La4Si2O7S3 (I41/amd): theory against experiment

Density. Calculations give 5.1 g/cm³ with DFT-r2SCAN. Measurements give 5.18 g/cm³ (tetragonal, single crystal, calculated from X-ray cell).

Volume. Calculations give 16.68 Å³/atom with DFT-r2SCAN. Experiment gives 16.44 Å³/atom (diffraction).